{"formula": "Br4 Ge1", "sg": "I4̄2m, #121", "observed": "Br4 Ge1 (P21/c): volume = 34.68 Å³/atom (93 K, diffraction)", "xc": "r2SCAN+D3(BJ)-ATM", "mean atomic volume [Å³ per atom]": 35.2}
{"formula": "Nb2 Si3 Zr2", "sg": "C2/m, #12", "xc": "HSE06", "mean atomic volume [Å³ per atom]": 17.8}
{"formula": "Mn1 O4 S1", "sg": "Cmcm, #63", "case": "-1.2% biaxial strain parallel to (001)", "observed": "unstrained Mn1 O4 S1 (Cmcm): volume = 12.09 Å³/atom (diffraction)", "xc": "PBEsol", "mean atomic volume [Å³ per atom]": 11.9}
{"formula": "S4 Zr5", "sg": "I4/m, #87", "case": "+1.5% biaxial strain parallel to (001)", "xc": "PBEsol", "mean atomic volume [Å³ per atom]": 20.3}